DFT results

r2SCAN+U gives BaMoO3 (P4/mmm, no. 123) a maximum on-site magnetic moment of 1.05 μB, a spontaneous magnetization of 0.00 T, a magnitude of the spin polarisation of the Fermi-level density of states of 0.0 % and an energy of the lowest non-ferromagnetic order relative to the ferromagnetic state of -113 meV per magnetic atom. r²SCAN gives LiCoGaH5 (P21/m) a V/N of 9 A^3/atom. r²SCAN gives LiLaSiO4 (Cc, no. 9) a net spin moment of 0.0 Bohr magnetons per atom. r²SCAN predicts that Ti4Cu2Al3B10 (Cmmm) (no spin) has a ΔEf of -0.7 eV per atom. HSE06+D3 gives rhombohedral BiAlO3 (R3c) a ΔEf of -2.2 eV per atom. HSE predicts that Mg3MoO6 (R3) has a calculated smallest valence-to-conduction band separation at the same k-point of 4.02 eV. GGA-PBE predicts that YNb3O6 (P6322, no. 182) has a calculated bandgap energy of 1.4 eV. r2SCAN+rVV10 predicts that Rb2Na4O3 (R-3m) has a modulus of rigidity of 9.1 GPa and an E of 23.3 GPa. r²SCAN predicts that MgTi2Sn (Fm-3m, no. 225) has a V/N of 18 A^3/atom. r²SCAN gives Sr8Mn2As2O7 (R-3m, no. 166) a theoretical density of 5.06 g/cm3, a decomposition energy (negative if stable) of 95 meV atom⁻¹ and an atomization energy per atom of 4.79 eV per atom. r²SCAN predicts that FeCr3S6 (R3, no. 146) has an energy lowering from the most stable collinear to a non-collinear spin structure of 0.0 meV per magnetic atom, a stabilisation energy of non-collinear magnetic order at fixed crystal structure of 0.0 meV per magnetic atom, a stabilisation energy of non-coplanar magnetic order with respect to the lowest-energy planar or collinear order of 0.0 meV per magnetic atom, an E(trial's own order) − E(lowest order found, collinear or not) of 0.0 meV per magnetic atom, a net magnetization per magnetic atom after relaxation of the spin directions of 1.00 μB and a magnetisation with non-collinear order allowed of 0.25 T. r²SCAN predicts that Ca2Ir2Si (Immm, no. 71) has a modulus of rigidity of 44 GPa and an E of 116 GPa. r²SCAN predicts that NiCrO(PO4) (Pnma, no. 62) has a ΔEf of -2.1 eV per atom. r2SCAN+D4 gives HfNbI6 (P-62m) a V/N of 38 A^3/atom. r2SCAN+rVV10 gives Hg8O5Br2 (P1) a V/N of 20 A^3/atom. r²SCAN gives Cu5Co3O8 (R-3m, no. 166) a ΔEf of -1.0 eV per atom. DD-r2SCANH with spin-orbit coupling gives Ca2La2N3I (R-3m) a calculated bandgap energy of 1.9 eV. constrained RPA (on PBEsol's bands without spin) predicts that LaPdO3 (R-3, no. 148) has a U_cRPA (frontier d bands) of 1.9 eV, an on-site exchange interaction J of the frontier d bands in the constrained random-phase approximation of 0.26 eV, a correlation strength U/W of the frontier d bands from constrained RPA of 1.50 and an energy needed to transfer an electron from one ion to another, normalized by its orbitals' broadening from hopping of 0.73. r2SCAN+rVV10 predicts that CsLiMgI4 (I222, no. 23) has a ΔEf of -1.4 eV per atom. HSE predicts that Al2SeS2 (C2/m) has a calculated smallest valence-to-conduction band separation at the same k-point of 1.55 eV, a theoretical density of 3.30 g/cm3 and a decomposition energy (negative if stable) of 85 meV atom⁻¹. r2SCAN+rVV10 gives CsFe2Se3 (Cmcm, no. 63) a ΔEf of -0.8 eV per atom. PBE linear response predicts that Mn2Ni4GaGe (R-3m) (transition: Curie) has a paramagnetic Curie temperature θp from linear-response theory of 479 K and a spin-wave bandwidth (linear response) of 75 meV. r²SCAN predicts that CaF2 (Fm-3m, no. 225) has a modulus of rigidity of 44 GPa and an E of 114 GPa. In experiments on it, the shear modulus is 42.4 GPa (fluorite, 298 K, isotropic average) and the Young's modulus is 96.5 GPa (single crystal). r2SCAN with spin-orbit coupling gives CdAs2 (I4122, no. 98) a r2SCAN spin splitting at the valence band maximum of 5 meV, a r2SCAN-calculated Rashba SOC parameter α of the VB edge of 0.34 eV Å, a fraction of the valence-band-edge spin texture along a single axis (r2SCAN) of 96 %, an overall single-axis fraction of the VBM spin texture (r2SCAN) of 96 % and a CB-edge spin splitting Δc from r2SCAN of 0.000 meV. r2SCAN+U gives KFeVO4 (Cc) a net spin moment of 0.0 Bohr magnetons per atom. r²SCAN gives LaCo2Ni2B4 (P-4) a modulus of rigidity of 84.8 GPa and an E of 221 GPa. r²SCAN predicts that Ba2NiOsO6 (Fm-3m) has a net spin moment of 0.4 Bohr magnetons per atom. Experimentally, Ba2NiOsO6 (P-3m1) has a saturation moment per atom of 0.071 μB (powder, 5 K, SQUID isothermal magnetization). r²SCAN gives devitrite (Na2Ca3Si6O16) a theoretical density of 2.74 g/cm3, a decomposition energy (negative if stable) of 1 meV atom⁻¹ and an atomization energy per atom of 6.10 eV per atom. r²SCAN predicts that Li2ZnGe (P63/mmc, no. 194) has a ΔEf of -0.4 eV per atom. r²SCAN gives ZrCrP (I4/mmm, no. 139) a theoretical density of 6.23 g/cm3, an atomization energy per atom of 5.17 eV per atom and a D(EF) of 0.614 per eV per atom. GGA-PBE gives LiMgCuGe (F-43m, no. 216) a V/N of 15 A^3/atom. r2SCAN+rVV10 gives CsCu3Te2 (C2/m, no. 12) (remark: the crystal is unstable) an energy released on O2 uptake of 4.26 eV per molecule.